Task: estimate the DFT-PBEsol result for yttrium manganese sulfide (Y$_2$MnS$_4$) (Fd-3m, #227).
Answer: average volume per atom 23.3 Å3/atom

Task: estimate the SOGGA11 result for Al$_2$NP (Pmn2$_1$, #31).
Answer: average volume per atom 14.5 Å3/atom

Q: What does DFT-r2SCAN give for intermetallic Sr$_2$PdAg (P4/mmm, #123)?
A: The average volume per atom is 27.6 Å3/atom.

Q: What does SevenNet-l3i5 (machine-learned potential) give for intermetallic HfAu$_2$ (I4/mmm, #139)?
A: The average volume per atom is 18.8 Å3/atom.

Task: estimate the r²SCAN+D3(BJ) result for Nb2ZrSe6 (C2/m).
Answer: average volume per atom 23.6 Å3/atom

Q: What does PET-OMAD-S (machine-learned potential) give for intermetallic NbCu$_3$Al (Cmcm, #63) (-0.75% uniaxial strain along [001])?
A: The average volume per atom is 13.3 Å3/atom.

Q: What does HISS give for Ni4AgPdSn8 (C2/m)?
A: The average volume per atom is 19.0 Å3/atom.

Task: estimate the PET-OMat-S (machine-learned potential) result for URuGa5 (P4/mmm) (remark: not the ground state).
Answer: average volume per atom 18.3 Å3/atom

Q: What does DFT-HSE06 give for barium strontium silver arsenide (BaSrAgAs) (F-43m, #216)?
A: The average volume per atom is 30.6 Å3/atom.

Q: What does SevenNet-0 (machine-learned potential) give for BC$_2$V$_6$ (R-3, #148) (+0.5% biaxial strain in the (0001) plane)?
A: The average volume per atom is 11.2 Å3/atom.

Experiment gives unstrained BiFeO3 (R3c) a volume of 12.40 Å³/atom (10 K, diffraction).
Task: estimate the r²SCAN+rVV10 result for tetragonal BiFeO$_3$ (-1.5% uniaxial strain along [100]).
Answer: average volume per atom 12.9 Å3/atom

Experiment gives C5H10N2O7P2 (P-1) at ambient pressure a volume of 9.14 Å³/atom (298 K, diffraction).
Task: estimate the rVV10 result for C$_5$H$_{10}$N$_2$O$_7$P$_2$ (P-1, #2) (at 2 GPa).
Answer: average volume per atom 8.5 Å3/atom